PBEsol run on monoclinic ordered W0.4Mo0.6 in C2/m, under uniaxial strain of -0.75% in the [100] direction finished: volume = 15 Å³/atom
PBEsol run on tetragonal TiTaRu2 in P4/mmm finished: volume = 15 Å³/atom
LDA run on CdHgS2 in P3m1, +2% uniaxial strain along [11-20] finished: volume = 24 Å³/atom
r2SCAN+rVV10 run on cubic GaS in Fm-3m finished: volume = 18 Å³/atom; vs expt.: GaS (P63/mmc): volume = 21.57 Å³/atom (diffraction)
EAM (force field) run on monoclinic Fe3Co8Pd in P2/m, (010)-plane biaxial strain: -1% finished: volume = 12 Å³/atom
r2SCAN run on orthorhombic HgCuMgO3 in Pmm2, 12 GPa finished: volume = 10 Å³/atom
PET-OMat-S (machine-learned potential) run on FeB-type TiSi finished: volume = 15 Å³/atom
CHGNet 0.3.0 (machine-learned potential) run on L12 Pt3Fe in Pm-3m finished: volume = 15 Å³/atom; vs expt.: volume = 14.42 Å³/atom (diffraction)
MACE-MPA-0 (machine-learned potential) run on monoclinic MgCd3Zn3O7 in Cm, under uniaxial strain of +1.6% in the [001] direction finished: volume = 14 Å³/atom
CHGNet 0.3.0 (machine-learned potential) run on hexagonal LiGaGe in P63mc, (0001)-plane biaxial strain: +2% finished: volume = 19 Å³/atom; vs expt.: unstrained LiGaGe (P63mc): volume = 17.07 Å³/atom (diffraction)
AM05 run on tetragonal rutile SnO2 finished: volume = 12 Å³/atom; vs expt.: volume = 11.91 Å³/atom (diffraction)
SevenNet-l3i5 (machine-learned potential) run on cubic Sb in Im-3m finished: volume = 27 Å³/atom; vs expt.: Sb (R-3m): volume = 30.20 Å³/atom (diffraction)
PBE+D3(BJ) run on trigonal ordered SnS1.75Te0.25 in P3m1, (0001)-plane biaxial strain: +1.5% finished: volume = 24 Å³/atom
LDA run on tetragonal BaSrOTe in P4/mmm finished: volume = 30 Å³/atom
GFN1-xTB (tight binding) run on trigonal ordered Ga0.75Al0.25N in P3m1, (10-10)-plane biaxial strain: +1% finished: volume = 13 Å³/atom
PBEsol run on cubic TaSTe in F-43m finished: volume = 24 Å³/atom